In the lab, TaNO (P21/c) shows a = 4.968, b = 5.037, c = 5.185 Å (powder, on the paper's own axes). PBEsol gives baddeleyite-type TaNO a lattice parameter a of 4.959 Å, a b lattice parameter of 5.030 Å, a lattice constant c of 5.178 Å, a ρ of 11.01 g/cm^3, a mean NN distance of 2.024 Å and a cell angle beta (conventional cell) of 99.86 degrees.
HSE06 predicts that Mg<sub>2</sub>BrCl<sub>3</sub> (space group C2/m) has a theoretical smallest direct gap of 6.487 eV.